Computed values

Task: estimate the DFT (PBEsol) result for Ti$_{3}$Ta$_{3}$GeSi$_{2}$ in P$\bar{6}$2m.
Answer: volume per atom 15.6 Å³ per atom

Task: estimate the DFT (PBEsol) result for InTaO$_{3}$ in C2/m.
Answer: volume per atom 16.3 Å³ per atom

Task: estimate the DFT (PBEsol) result for Cs$_{2}$Na$_{2}$MgCd$_{3}$Sb$_{4}$ in Cm.
Answer: volume per atom 31.7 Å³ per atom

Q: What does DFT (PBEsol) give for Sc$_{2}$BiTe in C2/m?
A: The volume per atom is 25.3 Å³ per atom.

Q: What does r2SCAN+SOC give for V$_{3}$Mo in Cmcm?
A: The volume per atom is 13.8 Å³ per atom.

Task: estimate the HSE06 hybrid DFT result for Hf$_{3}$Zr$_{5}$O$_{4}$ in Imm2.
Answer: volume per atom 15.7 Å³ per atom

Task: estimate the PET-OMat-S (machine-learned potential) result for SrTe3 in P-421m.
Answer: volume per atom 33.3 Å³ per atom

Q: What does r2SCAN meta-GGA give for B$_{4}$PAsBi$_{2}$ in R3m?
A: The volume per atom is 16.5 Å³ per atom.

Task: estimate the r2SCAN meta-GGA result for BaYb$_{2}$NiO$_{5}$ in Immm (remark: doubtful: the pseudopotential, basis or grid may have caused an error).
Answer: volume per atom 13.1 Å³ per atom
Measurements on it find a volume of 13.11 Å³/atom (diffraction).

Task: estimate the DFT (PBEsol) result for Cu$_{2}$SiSe$_{3}$ in Cm.
Answer: volume per atom 20.5 Å³ per atom

Task: estimate the MACE-MPA-0 (machine-learned potential) result for FeRh$_{2}$Ge in I4/mmm.
Answer: volume per atom 13.8 Å³ per atom

Q: What does DFT (PBEsol) give for Hf$_{2}$Zr$_{2}$CN in C2?
A: The volume per atom is 16.1 Å³ per atom.

Task: estimate the r2SCAN meta-GGA result for PdAgF$_{4}$ in P2$_{1}$/c.
Answer: volume per atom 14.4 Å³ per atom

Task: estimate the MACE-MPA-0 (machine-learned potential) result for V$_{4}$CoOs$_{3}$ in Im$\bar{3}$m.
Answer: volume per atom 13.3 Å³ per atom

Task: estimate the vdW-DF-C09 result for Ca$_{2}$HfO$_{4}$ in Pbam.
Answer: volume per atom 13.0 Å³ per atom

Q: What does PET-OMAD-S (machine-learned potential) give for TiVN in Cmmm?
A: The volume per atom is 11.2 Å³ per atom.

Task: estimate the DFT-LDA result for Cs$_{2}$TaCl$_{6}$ in P$\bar{3}$m1.
Answer: volume per atom 26.5 Å³ per atom
Measurements on Cs2TaCl6 (Fm-3m) find a volume of 30.10 Å³/atom (200 K, diffraction).

Q: What does DFT (PBEsol) give for Ba4SnGeBi4 in Cm?
A: The volume per atom is 37.1 Å³ per atom.

Q: What does DFT (PBEsol) give for MgSc$_{2}$Ir in Fm$\bar{3}$m?
A: The volume per atom is 18.1 Å³ per atom.

Task: estimate the EAM (force field) result for W$_{2}$PtPd$_{3}$ in Pmm2.
Answer: volume per atom 16.1 Å³ per atom

Task: estimate the r2SCAN meta-GGA result for Mg$_{3}$NiO$_{4}$ in Cmmm.
Answer: volume per atom 9.2 Å³ per atom

Q: What does MEAM (force field) give for Fe$_{5}$CoNi$_{4}$ in P4/m (remark: doubtful: it relaxed to a cell whose proportions differ from the given one's by over 8%)?
A: The volume per atom is 11.5 Å³ per atom.

Task: estimate the DFT-LDA result for Ba$_{3}$CaO$_{4}$ in Pm$\bar{3}$m.
Answer: volume per atom 18.9 Å³ per atom

Task: estimate the MS0 result for Zr$_{5}$TiN$_{6}$ in P$\bar{6}$.
Answer: volume per atom 12.7 Å³ per atom